| compound | symmetry | system | theory | result | experiment |
|---|---|---|---|---|---|
| orthorhombic plumbous chloride | - | biaxial ε_∥ = +0.75%, (010) plane | GGA-PBEsol | calculated electronic band gap 3.70 eV | unstrained PbCl2 (orthorhombic, Pnma): band gap = 4.86 eV (5 K, from n=1 and n=2 excitons, assumed hydrogenic, exciton series) |
| rhombohedral potassium metaantimonate (KSbO3) | R-3 | - | r²SCAN+D3(BJ) | calculated electronic band gap 3.52 eV | - |
| trigonal PbSi3C2Ge2 | P3m1 | - | MACE-MPA-0 (machine-learned potential) | formation energy 0.21 eV/atom | - |
| hcp La | P63/mmc | started as hcp | CHGNet 0.3.0 (machine-learned potential) | atomic volume 37.7 A^3/atom | La (Fm-3m): volume = 37.03 Å³/atom (diffraction) |